Computed values

1. TiAuCl6 (space group P-1): rVV10 energy of formation -1.20 eV per atom
2. CsAuTe (space group Cmcm): BEEF-vdW energy of formation -0.76 eV per atom
3. ReAlSi (space group I4mm): r²SCAN energy of formation -0.52 eV per atom
4. Zr4PdAu (space group Cmmm): optPBE-vdW energy of formation -0.47 eV per atom
5. HgCd3STe3 (space group Amm2): GGA-PBEsol energy of formation -0.33 eV per atom
6. ordered Hf0.5Ti0.5Mn2 (space group F-43m): PET-OMat-S (machine-learned potential) energy of formation -0.30 eV per atom
7. GaAl3BP5 (space group R3m): SevenNet-l3i5 (machine-learned potential) energy of formation -0.40 eV per atom
8. MgNb2O6 (space group P21/c): GGA-PBEsol energy of formation -2.72 eV per atom [measured: MgNb2O6 (Pbcn): formation enthalpy -2576 kJ/mol (powder, DSC heat of reaction of MgO with Nb2O5)]
9. GaS (space group R-3m): DFT-LDA energy of formation -0.72 eV per atom [measured: GaS (P63/mmc): formation enthalpy -50 kcal/mol (298 K)]
10. InGa2AlSb4 (space group P3m1): r²SCAN energy of formation -0.22 eV per atom
11. BaAu2Te2 (space group I4/mmm): GGA-PBEsol energy of formation -0.60 eV per atom
12. Ta4ZnAlN2 (space group P-6m2): PET-OMat-S (machine-learned potential) energy of formation -0.58 eV per atom
13. Zr5C2N3 (space group P-6m2): WC energy of formation -1.17 eV per atom
14. HfPd6In (space group P4/mmm): HSE energy of formation -0.88 eV per atom
15. NaRbKAs (space group F-43m): AM05 energy of formation -0.23 eV per atom
16. Ti2TaAlC2 (space group P3m1): HSE (remark: doubtful: it includes the strain energy of another functional's geometry) energy of formation -0.89 eV per atom
17. MoCuNi2 (space group I-4m2): HSE energy of formation 0.29 eV per atom
18. FePt3 (space group I4/mmm): HSE energy of formation -0.40 eV per atom [measured: FePt3 (Pm-3m): formation enthalpy -0.2145 eV/atom (high-temperature direct synthesis calorimetry)]
19. MgScNi (space group Cmcm): mBEEF (remark: doubtful: it includes the strain energy of another functional's geometry) energy of formation -0.29 eV per atom
20. K2PdH6 (space group Fm-3m): r²SCAN energy of formation -0.29 eV per atom
21. Mg2Be3S4Se (space group Imm2): GGA-PBEsol energy of formation -1.10 eV per atom
22. La2AlSn (space group Amm2): HSE energy of formation -0.75 eV per atom
23. Cu2CdGeSe3Te (space group Cm): r²SCAN energy of formation -0.36 eV per atom
24. Pd5Li (space group Cmmm): DFT-LDA (remark: doubtful: it includes the strain energy of another functional's geometry) energy of formation -0.15 eV per atom
25. CrZnSn2O6 (space group R3): HSE energy of formation -1.56 eV per atom
26. LaPt5Al2 (space group I4/mmm): SCAN (remark: doubtful: it includes the strain energy of another functional's geometry) energy of formation -1.16 eV per atom
27. Rh3Sn (space group I4/mmm): WC energy of formation -0.27 eV per atom
28. SrCdO2 (space group R-3m): vdW-DF-cx energy of formation -2.18 eV per atom
29. Cu2InAlTe2Se2 (space group P1): PET-OMAD-S (machine-learned potential) energy of formation -0.36 eV per atom
30. MoRuGe (space group P-6m2): PET-MAD-S 1.6 (machine-learned potential) energy of formation -0.08 eV per atom
31. MgHf2C (space group P63/mmc): MS-B86bl energy of formation -0.51 eV per atom
32. LaPt3P (space group P4mm): PET-MAD-S 1.6 (machine-learned potential) energy of formation -1.17 eV per atom